Simulation summary

Experimentally, unstrained Ni0.75Pd0.25 (alloy, Fm-3m) has a saturation moment per atom of 0.59 μB. When Ni3Pd (Pm-3m) (on the lattice of PdPt3) is calculated with PBE, the net spin moment is 0.69 Bohr magnetons per atom.
We ran PBE on Pd4Ni3 (R-3m) and found that its net spin moment is 0.50 Bohr magnetons per atom.
When RbFeF4 (P4/mmm) (+3% biaxial strain parallel to (001)) is calculated with PBEsol, the net spin moment is 0.00 Bohr magnetons per atom.
We ran LDA on Hf2Nb2CrN5 (I4/mmm) and found that its net spin moment is 0.20 Bohr magnetons per atom.
When PbFeO2 (P4/mmm) is calculated with PBE, the net spin moment is 0.78 Bohr magnetons per atom.
We ran WC on Li4Co3OF8 (Cm) (-2% biaxial strain in the (100) plane) and found that its net spin moment is 0.56 Bohr magnetons per atom.
We ran PBE on CaMnPb2 (I4/mmm) (remark: not the ground state) and found that its net spin moment is 0.94 Bohr magnetons per atom.
When Mn3HgOF6 (P6_3mc) is calculated with r²SCAN, the net spin moment is 0.00 Bohr magnetons per atom.
When PrAu2Cd (Fm-3m) (+2.25% biaxial strain parallel to (001)) is calculated with PBEsol (remark: not the ground state), the net spin moment is 0.58 Bohr magnetons per atom.
When VMoSe3S (P3m1) is calculated with LDA, the net spin moment is 0.07 Bohr magnetons per atom.
When W3Mn3B4 (Amm2) is calculated with PW91, the net spin moment is 0.53 Bohr magnetons per atom.
When Hf3V2S10 (P-3m1) is calculated with PBE+D3(BJ) (remark: doubtful), the net spin moment is 0.14 Bohr magnetons per atom.
We ran PBE+U on Ni2CrO5 (Cmcm) and found that its net spin moment is 0.50 Bohr magnetons per atom.
Experimentally, Fe0.5Co0.5 (Pm-3m) has a saturation moment per atom of 2.42 μB (magnetization). We ran PBE on CoFe (C2/m) (remark: doubtful) and found that its net spin moment is 1.10 Bohr magnetons per atom.
When TiNbO4 (I-4m2) is calculated with r²SCAN, the net spin moment is 0.13 Bohr magnetons per atom.
When ThFe2H2 (P6/mmm) is calculated with r²SCAN+rVV10, the net spin moment is 0.87 Bohr magnetons per atom.
When BaFe2HfO6 (R3) is calculated with PBE+U, the net spin moment is 0.00 Bohr magnetons per atom.
We ran LDA on BiVS4 (P2/m) (uniaxial ε_[010] = +1.5%, ε⊥ = 0) and found that its net spin moment is 0.00 Bohr magnetons per atom.
Measurements on Fe3Si (Fm-3m) find a net moment of 1.2 μB/atom (roughly). When D03 Fe3Si is calculated with r²SCAN, the net spin moment is 1.57 Bohr magnetons per atom.
We ran HSE06 on MgMnTe2 (Cm) and found that its net spin moment is 0.00 Bohr magnetons per atom.
Experimentally, CoPt (P4/mmm) at ambient pressure has a net moment of 1.2 μB/atom. We ran PBEsol on L10 CoPt (under 3 GPa pressure) and found that its net spin moment is 1.09 Bohr magnetons per atom.
We ran PBEsol on PdMn (Pm-3m) (in the HgMn lattice) and found that its net spin moment is 0.00 Bohr magnetons per atom.
When KCuVN2 (P-4m2) (+2% uniaxial strain along [110], other dimensions held) is calculated with PBE, the net spin moment is 0.19 Bohr magnetons per atom.
We ran r²SCAN on MnRuPt3Ni3 (P4mm) and found that its net spin moment is 1.20 Bohr magnetons per atom.